First-principles data

Compound & Space group & Case & Theory & Remark & Result & measured \\
\hline
ThCl4 & I41/amd & - & hybrid DFT (HSE06) & - & calculated energy gap 5.32 eV & - \\
3R-TaSe2 & R3m & - & r²SCAN+rVV10 & - & mean atomic volume 22.4 Å³/atom & TaSe2 (P63/mmc): volume 21.58 Å³/atom (diffraction) \\
KBaNiF$_{7}$ & P2$_{1}$/m & NM calculation & r²SCAN+U & - & density ρ 4.03 g/cm^3 & - \\
MoSe$_{2}$ containing 10^20 Nb atoms/cm³, grown at 1100 °C and anion richness 0.7 (0 = anion-poor, 1 = anion-rich) & - & - & HSE06 defect energies with mass action & an upper limit & common logarithm of the compensating charge per cubic centimetre 12 & - \\
LiBa$_{2}$NpO$_{6}$ & Fm$\bar{3}$m & - & r²SCAN+rVV10 & - & formation energy from the elements -2.99 eV/atom & - \\
Nb2TeSe2O13 & C2 & - & HSE06+D3 & - & calculated smallest direct band-gap energy E$_{g}$,dir 4.57 eV; density ρ 4.49 g/cm^3; E$_{compound}$ − E$_{competing}$ phases 42 meV/atom & - \\
Ca$_{3}$CrN$_{3}$H & P6$_{3}$/m & - & r²SCAN+rVV10 & - & mean atomic volume 13.9 Å³/atom & - \\
InZrS2 & R-3m & - & DFT (r2SCAN) & - & density ρ 4.52 g/cm^3; E$_{compound}$ − E$_{competing}$ phases 30 meV/atom; energy of cohesion 4.82 eV/atom; N(E$_{F}$) 0.46 per eV per atom & - \\
GeSe & Imm2 & - & rev-vdW-DF2 & - & net magnetic moment μ 0.00 μB per atom & - \\
LuCu$_{2}$InO$_{4}$ & R$\bar{3}$m & - & DFT (r2SCAN) & - & mean atomic volume 14.1 Å³/atom & - \\
PH$_{3}$/MgO(001) (Zn site, ε = +1%) & - & - & PySCF (PBE0-D3 in an embedded cluster) & - & BE 0.260 eV & - \\
Ba$_{4}$Y$_{3}$Pb$_{4}$ & P$\bar{4}$2m & - & DFT (PBE) & - & net magnetic moment μ 0.08 μB per atom & - \\